First-principles data

With hybrid DFT (HSE06), we obtain for Ho3CoO6 (holmium cobalt oxide) (R-3, no. 148) (remark: 4f levels left out) a theoretical band gap of 4.48 eV. With r2SCAN+rVV10, we obtain for Ga3Te (R-3m) a theoretical band gap of 0.00 eV. With an optimally tuned hybrid with spin-orbit coupling, we obtain for silver carbonate (P21/m, no. 11) a theoretical band gap of 3.11 eV. Experimentally, Ag2CO3 (P21/m) has a band gap of 2.5 eV (monoclinic). Calculations on chalcopyrite BeSnAs2 with HSEsol yield a theoretical band gap of 1.27 eV. With hybrid DFT (HSE06), we obtain for Mg2Ru3O8 (magnesium ruthenium oxide) (C2/m, no. 12) a theoretical band gap of 0.99 eV. With hybrid DFT (HSE06), we obtain for CuIn3P2Te2 (P-4m2, no. 115) a theoretical band gap of 0.75 eV. With HSE06+D3, we obtain for zinc-blende CdS (F-43m) a theoretical band gap of 2.19 eV. In experiments on it, the band gap is 2.46 eV (zincblende, 300 K, direct). Calculations on calcium metagermanate perovskite (Pnma, no. 62) with DD-r2SCANH with spin-orbit coupling yield a theoretical band gap of 5.01 eV. Calculations on Y2MoO6 (yttrium molybdenum oxide) (C2/c, no. 15) with hybrid DFT (HSE06) yield a theoretical band gap of 3.65 eV. With hybrid DFT (HSE06), we obtain for RbAlS3 (Cc) a theoretical band gap of 3.55 eV. With hybrid DFT (HSE06), we obtain for alpha-bismuth triborate a theoretical band gap of 5.42 eV. As measured, it has a band gap of 4.55 eV (single crystal). Calculations on X2-Y2SiO5 (C2/c) with hybrid DFT (HSE06) yield a theoretical band gap of 6.58 eV. When it is measured, the optical gap is 6.69 eV (8 K). Calculations on K2CeCu2S4 (potassium cerium copper sulfide) (C2/m, no. 12) with hybrid DFT (HSE06) yield a theoretical band gap of 1.43 eV. Calculations on Ag6TcF12 (silver technetium fluoride) (R-3, no. 148) with hybrid DFT (HSE06) yield a theoretical band gap of 0.00 eV. With hybrid DFT (HSE06), we obtain for MgAl2GeN4 (I-42m, no. 121) a theoretical band gap of 4.70 eV. Calculations on CaAl2Si2-type BaMg2As2 with hybrid DFT (HSE06) yield a theoretical band gap of 1.67 eV.